DFT results

1. Sc2InGaN4 (space group C2/m, No. 12): GW (G₀W₀@r2SCAN) calculated band-gap energy 2.92 eV
2. BiCu2Sn4 (space group R-3m, No. 166): r2SCAN+SOC mean atomic volume 24.2 Å^3/atom
3. Cu2HgGeS2Te2 (space group C2), -1% biaxial strain in the (010) plane: PET-OMat-S (machine-learned potential) frequency of the lowest Γ-point optical mode (negative values denote imaginary frequencies) 37.08 cm-1
4. SrSn2As2 (space group C2/m): PET-OMAD-S (machine-learned potential) mean atomic volume 27.1 Å^3/atom; vs measured: SrSn2As2 (R3m): volume 27.27 Å³/atom (diffraction)
5. LiAgIn2S4 (space group I-4, No. 82): PET-MAD-S 1.6 (machine-learned potential) heat of formation -0.88 eV/atom
6. MgAs2 (space group I4122, No. 98): r2SCAN meta-GGA mean atomic volume 24.1 Å^3/atom
7. Ti6PtAl (space group Pm-3, No. 200): r2SCAN meta-GGA resistivity ρ at 300 K 99.4 uOhm cm
8. W2B3 (space group Imm2, No. 44): HSE06 hybrid DFT density of states N(E) averaged over approximately EF ± 0.2 eV 0.213 states/eV per atom
9. MgMn3SeSTe2 (space group Pm), on the lattice of MgCd3SeSTe2: DFT (PBEsol) (remark: without LO-TO splitting) highest Γ-point phonon frequency 248 cm-1
10. PdMn7 (space group Fm-3m, No. 225), -1% biaxial strain in the (001) plane: DFT (PBEsol) (remark: doubtful) mean atomic volume 11.1 Å^3/atom
11. vacancy-ordered double perovskite cesium zirconium bromide: HSE06 hybrid DFT calculated band-gap energy 4.03 eV; vs measured: Cs2ZrBr6 (Fm-3m): optical gap 3.76 eV (nanostructure, UV-visible absorption onset)
12. Al8PAs7 (space group R3m): r2SCAN meta-GGA calculated band-gap energy 1.76 eV
13. BaV2PdO8 (space group P-3, No. 147): PET-MAD-S 1.6 (machine-learned potential) mean atomic volume 14.3 Å^3/atom
14. Sr4Zr3PbO12 (space group P-1, No. 2): DFT (PBEsol) CBM effective mass 0.50 m_0
15. chalcopyrite CuTlTe2: HISS mean atomic volume 30.9 Å^3/atom
16. LaTaN2Se (space group P4mm, No. 99): DFT (PBEsol) (remark: doubtful) low-frequency dielectric constant 53.7